According to r²SCAN+SOC, SnSi6C (P3m1) has a calculated band gap of 0.00 eV.

According to HSE06, CrCuSe4 (P2/m) (in the unit cell of CrAuSe4) has a calculated band gap of 0.26 eV.

According to HSE06+D3(BJ), 1T-HfS2 (P-3m1) (+1.5% [11-20] uniaxial strain, lateral dimensions fixed) has a calculated band gap of 1.88 eV. Experimentally, unstrained HfS2 (1T, CdI2-type, P-3m1) has a band gap of 1.99 eV (300 K, optical absorption).

At the r²SCAN level, Ba2CdO3 (P-3m1) shows a calculated band gap of 2.35 eV.

At the HSE06 level, NbIrCo (P6_3/mmc) (+3.6% axial strain in the [11-20] direction) shows a calculated band gap of 0.00 eV.

At the HSE06 level, AgPbCl3 (Pm) shows a calculated band gap of 3.99 eV.

According to evGW0@r²SCAN, Ca2Zn4S5Se (P3m1) has a calculated band gap of 2.93 eV.

At the HSEsol level, Ga2BNAs2 (Cm) shows a calculated band gap of 0.00 eV.

At the HSE06 level, moissanite-6H (SiC) ((11-20)-plane biaxial strain: +3%, cell clamped out of plane) shows a calculated band gap of 2.68 eV. Experimentally, unstrained SiC (6H, P63mc) has a band gap of 3.0 eV (300 K).

According to HSE06, CuIn (P6_3/mmc) (+3% axial strain in the [1-100] direction) has a calculated band gap of 0.00 eV.

At the HISS level, HfNbSnC (P-3m1) shows a calculated band gap of 0.00 eV.

At the HISS level, ZnGaAlS2O2 (C2) shows a calculated band gap of 3.14 eV.